compound; space group; system; method; remark; electron affinity (EA) [eV]; expt.
KMgBi; -; (100) slab, thickness ≈ 7 Å, indices referred to the ordered cell; PBE+rVV10L; -; 3.32; -
BiSb3Te6; -; neutral Te vacancy (site 1 of 6) in a sheet, 20-atom cell; DFT-PBE; doubtful; 4.26; -
2H-WSSe; P63mc; sheet, 1 layer; DFT (LDA); doubtful; 3.56; -
α-vanadia (010) surface; Pmmn; 17.5 Å slab; PBE+U; -; 5.06; V2O5 (Pmmn): electron affinity 6.46 eV
orthorhombic In₃PAsSb (010) surface; Imm2; 4.4 Å slab; DFT (r2SCAN); -; 3.71; -
chalcopyrite MgSnAs2; I-42d; (110) surface, 6.5 Å film; PBEsol+D3(BJ); -; 4.59; -
monoclinic CdTiCl₆; C2; ultrathin sheet, number of layers: 1; PBE+D3(BJ); -; 5.76; -
monoclinic FeTeS (010) surface; P2₁/c; 5.9 Å slab; BLYP; doubtful; 4.08; -
orthorhombic ordered AlP₀.₆As₀.₄ (100) surface; Imm2; 7.9 Å slab; vdW-DF-cx; -; 4.35; -
monoclinic LiCoF₄ (010) surface; P2₁/c; 7.2 Å slab; r2SCAN+rVV10; not the ground state; 7.07; -
beta-indium(II) selenide; P6₃/mmc; ultrathin sheet, number of layers: 1; revTPSS; -; 4.30; InSe (layered, R3m): electron affinity 4.45 eV (few layers)
cubic C (carbon); Fd-3m; (111) surface, H-terminated 16.4 Å slab; DFT-PBEsol; -; 0.83; -
rhombohedral AlGaO₃ (11-20) surface; R3c; 9.7 Å slab; DFT-PBE; -; 4.69; -
tetragonal Ca₄P₂O (100) surface; I4/mmm; 9.0 Å slab; DFT-PBE; -; 2.10; -
tetragonal ordered PbS₀.₂₅Se₀.₇₅ (110) surface; P4/mmm; 6.0 Å slab; hybrid DFT (HSE06); -; 2.78; -
ordered Mg₀.₅Zn₀.₅F₂; -; (100) slab, ~13 Å thick ({110} of the parent tetragonal lattice); DFT-PBE; -; 4.67; -
GaTe (gallium(II) telluride); -; ultrathin sheet; DFT-PBE; -; 3.63; -
TiGeO4; Cmmm; (010) surface, 6.4 Å film; LDA+U; -; 5.93; -
monoclinic BiSbS₃; C2/m; ultrathin sheet, 2-layer-thick film; HSEsol; -; 4.90; -
MoAsBr; -; S substituting for Br in a sheet, 1 in 12; HSEsol; doubtful; 5.95; -
elpasolite-type Cs₂AgInF₆ (110) surface; -; 6.4 Å slab; DFT-PBEsol; -; 3.78; -
α-cristobalite-like carbon dioxide (100) surface; -; 8.1 Å slab; SCAN; -; 3.40; -
tetragonal CdZn₂S₂Se (100) surface; I-4m2; 5.9 Å slab; PBEsol+D3(BJ); -; 3.92; -
MgSn3O4; Cm; sheet, 1 layer; PBE+D3; doubtful; 3.03; -